{"compound": "monoclinic Rb₄CdZnSn₂", "space_group": "C2/m", "system": "In_Zn center, 1 of 4 replaced", "method": "HSE", "computed widest gap near the Fermi level [eV]": 0.328, "computed gap between filled and empty levels [eV]": 0.000}
{"compound": "orthorhombic Y₂MnS₄", "space_group": "Cmc2₁", "system": "neutral V_Y center (7-fold site), 28 atoms/cell", "method": "HSE", "remark": "not the ground state", "computed widest gap near the Fermi level [eV]": 0.688, "computed gap between filled and empty levels [eV]": 0.039, "net spin moment of the cell [μB]": 17, "largest spin moment on one atom [μB]": 4.527}
{"compound": "trigonal CsCaSbBr₆", "space_group": "P312", "system": "As_Sb center, 16.7% As doping", "method": "GGA-PBEsol", "computed widest gap near the Fermi level [eV]": 3.034, "computed gap between filled and empty levels [eV]": 3.034}
{"compound": "orthorhombic GaAl₃P₃As", "space_group": "Amm2", "system": "neutral As_Al center (next to 4 P), 32 atoms/cell", "method": "HSE", "computed widest gap near the Fermi level [eV]": 0.635, "computed gap between filled and empty levels [eV]": 0.635}
{"compound": "CaSn2O4", "space_group": "Imma", "system": "As substituting for Sn (2-fold site), 25% As", "method": "HSE", "computed widest gap near the Fermi level [eV]": 1.669, "computed gap between filled and empty levels [eV]": 1.669, "net spin moment of the cell [μB]": 1, "largest spin moment on one atom [μB]": 0.198}
{"compound": "triclinic ordered Si₀.₅Ge₀.₅", "space_group": "P1", "system": "neutral V_Ge center (site 2 of 7), 28 atoms/cell", "method": "mBEEF", "computed widest gap near the Fermi level [eV]": 0.206, "experiment": "Si0.5Ge0.5 (alloy, amorphous): optical gap = 1.43 eV (film, hydrogenated a-Si,Ge:H, about 50 at.% Ge, magnetron sputtered, Tauc plot)"}
{"compound": "YAP (yttrium monoaluminate)", "system": "Se_Al center, 1 of 8 replaced", "method": "r2SCANh", "computed widest gap near the Fermi level [eV]": 1.980, "computed gap between filled and empty levels [eV]": 1.980, "net spin moment of the cell [μB]": 1, "largest spin moment on one atom [μB]": 0.345}
{"compound": "monoclinic ordered CdSe₀.₂₅Te₀.₇₅", "space_group": "Pc", "method": "GW (G₀W₀@PBEsol)", "computed widest gap near the Fermi level [eV]": 1.005, "computed gap between filled and empty levels [eV]": 1.005}
{"compound": "ordered WSe₀.₅Te₁.₅", "system": "Cl_Te center (site 1 of 3) in a sheet, 1 of 18 replaced", "method": "HSE", "computed widest gap near the Fermi level [eV]": 1.268, "computed gap between filled and empty levels [eV]": 0.000}
{"compound": "GeSi2", "space_group": "P21/m", "method": "HSE", "computed widest gap near the Fermi level [eV]": 1.012, "computed gap between filled and empty levels [eV]": 1.012}
{"compound": "Ga8Te3Se4S", "space_group": "P1", "system": "Bi substituting for Se (site 3 of 4), 1 in 8", "method": "M06-SX", "computed widest gap near the Fermi level [eV]": 0.450, "computed gap between filled and empty levels [eV]": 0.000}
{"compound": "rhombohedral ordered Ga₀.₂₅Al₀.₇₅N", "space_group": "R3m", "system": "As_N center (site 6 of 8), 4.17% As doping", "method": "r2SCANh", "computed widest gap near the Fermi level [eV]": 3.203, "computed gap between filled and empty levels [eV]": 3.203, "experiment": "Ga0.25Al0.75N (alloy, P63mc): band gap = 5.2 eV (film, doped, 295 K, photoluminescence)"}
{"compound": "tetragonal ScHf₂NbO₈", "space_group": "I-4", "system": "neutral V_O center (3-fold site), 24 atoms/cell", "method": "DSH", "computed widest gap near the Fermi level [eV]": 2.610, "computed gap between filled and empty levels [eV]": 2.589, "net spin moment of the cell [μB]": 2, "largest spin moment on one atom [μB]": 0.573}
{"compound": "BaCuP2O7", "space_group": "P-1", "system": "K substituting for Ba, 1 in 4", "method": "HSE12", "remark": "doubtful", "computed widest gap near the Fermi level [eV]": 2.878}
{"compound": "monoclinic TiGe₃O₈", "space_group": "P2/m", "system": "neutral Ge_Ti center, 48 atoms/cell", "method": "HISS", "computed widest gap near the Fermi level [eV]": 4.283, "computed gap between filled and empty levels [eV]": 4.283}
{"compound": "trigonal SnPt₄S₇Se₃", "space_group": "P3m1", "system": "Bi_Pt center (site 3 of 4), 1 of 12 replaced", "method": "SCAN+rVV10", "computed widest gap near the Fermi level [eV]": 0.280, "computed gap between filled and empty levels [eV]": 0.000}
{"compound": "chalcopyrite cadmium silicon diarsenide", "system": "Ca_Cd center, 1 of 8 replaced", "method": "r²SCAN", "computed widest gap near the Fermi level [eV]": 1.114, "computed gap between filled and empty levels [eV]": 1.114, "experiment": "undoped CdSiAs2 (I-42d): band gap = 1.6 eV"}
{"compound": "orthorhombic calcium silicon nitride", "space_group": "Pna2₁", "system": "P_N center (site 1 of 2), 1 of 16 replaced", "method": "RS-DDH", "computed widest gap near the Fermi level [eV]": 5.085, "computed gap between filled and empty levels [eV]": 5.085, "experiment": "undoped CaSiN2 (orthorhombic, Pbca): optical gap = 4.16 eV (powder, diffuse reflection spectrum)"}
{"compound": "double perovskite NaMgLaTeO₆", "system": "Cs_Na center, 1 of 4 replaced", "method": "HSE", "computed widest gap near the Fermi level [eV]": 4.259, "computed gap between filled and empty levels [eV]": 4.259}
{"compound": "Ti5Pt5Ge2Si3", "space_group": "Imm2", "method": "r2SCAN0", "computed widest gap near the Fermi level [eV]": 2.558, "computed gap between filled and empty levels [eV]": 2.558}
{"compound": "orthorhombic ordered CdSe₀.₅Te₀.₅", "space_group": "Pmc2₁", "system": "As_Se center, 1 of 8 replaced", "method": "GGA-PBEsol", "computed widest gap near the Fermi level [eV]": 0.451, "computed gap between filled and empty levels [eV]": 0.000}
{"compound": "NaLiY2F8", "space_group": "Cmcm", "system": "neutral F vacancy (next to 1 Li, 1 Na and 2 Y), 24-atom cell", "method": "DSH", "computed widest gap near the Fermi level [eV]": 8.026, "computed gap between filled and empty levels [eV]": 3.721, "net spin moment of the cell [μB]": 1, "largest spin moment on one atom [μB]": 0.070}
{"compound": "monoclinic SnSi₂N₄", "space_group": "Cc", "system": "neutral V_Sn center, 28 atoms/cell", "method": "GW (G₀W₀@r2SCAN)", "remark": "doubtful", "computed widest gap near the Fermi level [eV]": 1.316}
{"compound": "tetragonal Tl₂PdBr₄", "space_group": "P4/mmm", "system": "neutral Br_Tl center, 28 atoms/cell", "method": "BLYP", "remark": "doubtful: the moment doesn't fit the electron count, so bands are partly filled on this k-mesh", "computed widest gap near the Fermi level [eV]": 0.548, "computed gap between filled and empty levels [eV]": 0.000}